{"compound": "CaCuCrS3", "space_group": "P2_1/m, no. 11", "method": "r²SCAN", "hole mass (along b) [m_e]": 0.40, "hole mass (normal to the bc plane) [m_e]": 6.5}
{"compound": "Cu6TaVTe8", "space_group": "P-4m2", "method": "r²SCAN+rVV10", "hole mass (in the ab plane) [m_e]": 0.57, "hole mass (along c) [m_e]": 0.54}
{"compound": "Mn3Cr(PO4)4", "space_group": "Pm, no. 6", "method": "r²SCAN+U", "hole mass (along b) [m_e]": 0.84}
{"compound": "BaNbF6", "space_group": "C2/m, no. 12", "method": "r²SCAN", "hole mass (normal to the ab plane) [m_e]": 18}
{"compound": "Tl2Pb2NpO6", "space_group": "C2/m", "method": "r²SCAN", "hole mass (at 6° from a) [m_e]": 15}
{"compound": "ordered AgCd0.5Zn1.5GaS4", "space_group": "P1, no. 1", "method": "r²SCAN", "hole mass (at 8° from the normal to the ac plane) [m_e]": 0.90, "hole mass (at 8° from c) [m_e]": 1.6, "hole mass (at 6° from the normal to the bc plane) [m_e]": 2.0}
{"compound": "UCl2F2", "space_group": "C2/m, no. 12", "method": "r²SCAN+rVV10", "hole mass (along b) [m_e]": 12, "hole mass (along a) [m_e]": 19}
{"compound": "Ba2MnZrTe5", "space_group": "Cmc21", "method": "r²SCAN+rVV10", "hole mass (along c) [m_e]": 0.88, "hole mass (along b) [m_e]": 1.1, "hole mass (along a) [m_e]": 2.0}
{"compound": "BaRuO4Cl", "space_group": "P-1, no. 2", "method": "r²SCAN", "hole mass (at 14° from [011]) [m_e]": 5.6, "hole mass (at 13° from [01−1]) [m_e]": 15, "hole mass (at 3° from the normal to the bc plane) [m_e]": 50}
{"compound": "CsTl", "space_group": "Fddd, no. 70", "method": "r²SCAN", "hole mass (along a) [m_e]": 0.59, "hole mass (along b) [m_e]": 2.5, "hole mass (along c) [m_e]": 14}
{"compound": "K2Th(BO3)2", "space_group": "R-3m, no. 166", "method": "r²SCAN", "hole mass (in the ab plane) [m_e]": 1.9, "hole mass (along c) [m_e]": 17}
{"compound": "MgMnV2O6", "space_group": "Cm", "method": "r²SCAN+U", "hole mass (at 2° from c) [m_e]": 2.0, "hole mass (along b) [m_e]": 46}
{"compound": "Cd2Cr3O8", "space_group": "P-1, no. 2", "method": "r²SCAN+U", "hole mass (at 14° from b) [m_e]": 1.6, "hole mass (at 14° from the normal to the ab plane) [m_e]": 4.0, "hole mass (at 7° from a) [m_e]": 4.7}
{"compound": "Ga2TeSeS", "space_group": "Cc, no. 9", "method": "r²SCAN+rVV10", "hole mass (at 9° from c) [m_e]": 0.31, "hole mass (at 9° from the normal to the bc plane) [m_e]": 1.6, "hole mass (along b) [m_e]": 2.5}
{"compound": "UHSBr", "space_group": "R3m, no. 160", "method": "r²SCAN+rVV10", "hole mass (in the ab plane) [m_e]": 6.5}
{"compound": "Tl2TiI4Cl2", "space_group": "C2/m, no. 12", "method": "r²SCAN+rVV10", "hole mass (along b) [m_e]": 0.52, "hole mass (at 23° from [101]) [m_e]": 0.89, "hole mass (at 14° from [10−1]) [m_e]": 23}
{"compound": "Ba2MgBr6", "space_group": "P2_1/c, no. 14", "method": "r²SCAN+rVV10", "hole mass (at 19° from a) [m_e]": 0.92, "hole mass (along b) [m_e]": 3.9, "hole mass (at 19° from the normal to the ab plane) [m_e]": 6.0}
{"compound": "Ga2AlVO6", "space_group": "C2/c, no. 15", "method": "r²SCAN+U", "hole mass (at 3° from the normal to the ab plane) [m_e]": 4.1, "hole mass (at 3° from a) [m_e]": 8.6, "hole mass (along b) [m_e]": 10}
{"compound": "CeMg4N4", "space_group": "C2/m, no. 12", "method": "r²SCAN", "hole mass (along b) [m_e]": 1.1, "hole mass (at 4° from the normal to the bc plane) [m_e]": 14, "hole mass (at 4° from c) [m_e]": 19}
{"compound": "KLu(C2O4)2·4H2O", "space_group": "I41/a", "method": "r²SCAN+rVV10", "hole mass (in the ab plane) [m_e]": 3.4, "hole mass (along c) [m_e]": 28}
{"compound": "FrZnBr3", "space_group": "C2/m, no. 12", "method": "r²SCAN+rVV10", "hole mass (at 6° from [10−1]) [m_e]": 0.82, "hole mass (along b) [m_e]": 2.4, "hole mass (at 31° from [101]) [m_e]": 7.0}
{"compound": "GeS", "space_group": "P4/m, no. 83", "method": "r²SCAN+rVV10", "hole mass (in the ab plane) [m_e]": 2.1, "hole mass (along c) [m_e]": 2.7, "observed": "GeS (orthorhombic layered, Pnma): hole mass 1.59 m_e (along b, 77 K, ARPES), hole mass 2.44 m_e (along c, 77 K, ARPES)"}
{"compound": "C9H9ClO", "space_group": "Fdd2", "method": "r²SCAN+rVV10", "hole mass (along a) [m_e]": 2.3, "hole mass (along c) [m_e]": 6.4}
{"compound": "K(HF)(H2PO4)", "space_group": "P21/c", "method": "r²SCAN", "hole mass (at 2° from c) [m_e]": 4.0, "hole mass (along b) [m_e]": 7.2}